{"formula": "Bi₂RuAlO₆", "sg": "P4/mmm, tetragonal", "xc": "SevenNet-0 (machine-learned potential)", "bulk elastic modulus [GPa]": 193}
{"formula": "Hg₃Sb", "sg": "Pmm2, orthorhombic", "case": "cell parameters taken from Ag₃Sb", "xc": "GGA-PBEsol", "bulk elastic modulus [GPa]": 151}
{"formula": "ZrWSi₂", "sg": "P6̄m2, hexagonal", "xc": "GGA-PBE", "bulk elastic modulus [GPa]": 147}
{"formula": "face-centered cubic Pd", "xc": "vdW-DF-cx", "bulk elastic modulus [GPa]": 198, "experiment": "bulk modulus = 180.8 GPa (300 K)"}
{"formula": "GdYbAl₂O₆", "sg": "P3̄m1, trigonal", "xc": "MACE-MPA-0 (machine-learned potential)", "bulk elastic modulus [GPa]": 137}
{"formula": "SrPbZr₂O₆", "sg": "Pmm2, orthorhombic", "xc": "MACE-MPA-0 (machine-learned potential)", "bulk elastic modulus [GPa]": 127}
{"formula": "ScIn₃Al₂N₆", "sg": "P3m1, trigonal", "xc": "PET-OMAD-S (machine-learned potential)", "bulk elastic modulus [GPa]": 151}
{"formula": "Al2AsBi", "sg": "P-4m2", "xc": "GGA-PBE", "bulk elastic modulus [GPa]": 47}
{"formula": "AlScO₃", "sg": "C2/m, monoclinic", "xc": "MACE-MPA-0 (machine-learned potential)", "bulk elastic modulus [GPa]": 160, "experiment": "AlScO3 (orthorhombic perovskite, Pnma): bulk modulus = 232 GPa (298 K)"}
{"formula": "InGaAlAs₃", "sg": "Cm, monoclinic", "xc": "GFN1-xTB (tight binding)", "bulk elastic modulus [GPa]": 60}
{"formula": "Fe₂Co₂PtNi", "sg": "P4mm, tetragonal", "xc": "EAM (force field)", "bulk elastic modulus [GPa]": 204}
{"formula": "In3PAsSb", "sg": "Imm2", "xc": "revPBE+D3(BJ)", "bulk elastic modulus [GPa]": 55}
{"formula": "Fe₃Co₅", "sg": "Pmm2, orthorhombic", "xc": "MACE-MPA-0 (machine-learned potential)", "bulk elastic modulus [GPa]": 202}
{"formula": "Li₂HgPb", "sg": "P6₃/mmc, hexagonal", "xc": "WC", "bulk elastic modulus [GPa]": 36}
{"formula": "Pd₂NiCd", "sg": "Pmm2, orthorhombic", "xc": "SevenNet-0 (machine-learned potential)", "bulk elastic modulus [GPa]": 140}
{"formula": "ZrMoN₂", "sg": "P3m1, trigonal", "xc": "PET-OMat-S (machine-learned potential)", "bulk elastic modulus [GPa]": 257}
{"formula": "Ba₂AlTaO₆", "sg": "Fm3̄m, cubic", "case": "starting from the Fm-3m structure", "xc": "r2SCAN+D3(BJ)", "bulk elastic modulus [GPa]": 182}
{"formula": "TiGe₂O₆", "sg": "C2, monoclinic", "xc": "SevenNet-l3i5 (machine-learned potential)", "bulk elastic modulus [GPa]": 22}
{"formula": "GeSiO4", "sg": "Cmmm", "xc": "rigid-ion Morse (force field)", "bulk elastic modulus [GPa]": 295}
{"formula": "Au₄NI", "sg": "I4̄m2, tetragonal", "xc": "PET-MAD-S 1.6 (machine-learned potential)", "bulk elastic modulus [GPa]": 91}
{"formula": "Ti₂Ni₂GaP", "sg": "R3m, rhombohedral", "xc": "PET-OMat-S+D3(BJ) (machine-learned potential)", "bulk elastic modulus [GPa]": 156}
{"formula": "ordered Ta₀.₅Nb₀.₅P", "sg": "P6̄, hexagonal", "xc": "PET-OMat-S (machine-learned potential)", "bulk elastic modulus [GPa]": 140}
{"formula": "Al₂NP", "sg": "P3m1, trigonal", "xc": "PET-OMat-S (machine-learned potential)", "bulk elastic modulus [GPa]": 114}
{"formula": "ordered Cd₀.₅Hg₀.₅Se", "sg": "P4̄m2, tetragonal", "case": "cell parameters taken from CdHgS₂", "xc": "Stillinger-Weber (force field)", "bulk elastic modulus [GPa]": 72}
{"formula": "W₂MoNbS₈", "sg": "P6̄m2, hexagonal", "xc": "GFN1-xTB (tight binding)", "bulk elastic modulus [GPa]": 58}
{"formula": "PbSi₅N₈", "sg": "Pm, monoclinic", "xc": "GFN1-xTB (tight binding)", "bulk elastic modulus [GPa]": 145}
{"formula": "Hg₆S₃Se₂Te", "sg": "P3m1, trigonal", "xc": "Stillinger-Weber (force field)", "bulk elastic modulus [GPa]": 56}
{"formula": "zinc-blende CdTe", "sg": "F-43m", "xc": "r²SCAN", "bulk elastic modulus [GPa]": 41, "experiment": "bulk modulus = 42 GPa (cubic ZnS type, mean cation polyhedral modulus, equals crystal's by symmetry)"}
{"formula": "ordered Sc₀.₈In₀.₂N", "sg": "R3̄m, rhombohedral", "xc": "SevenNet-l3i5+D3(BJ) (machine-learned potential)", "bulk elastic modulus [GPa]": 199}
{"formula": "Hf3Ti2N5", "sg": "Immm", "xc": "PET-OMat-S (machine-learned potential)", "bulk elastic modulus [GPa]": 253}
{"formula": "ordered InAs₀.₅Sb₀.₅", "sg": "P4̄m2, tetragonal", "case": "cell parameters taken from In₂PSb", "xc": "GGA-PBEsol", "bulk elastic modulus [GPa]": 62}
{"formula": "cubic ScF₃", "xc": "PET-OMAD-S (machine-learned potential)", "bulk elastic modulus [GPa]": 93, "experiment": "bulk modulus = 60 GPa (powder, high-pressure diffraction in silicone oil)"}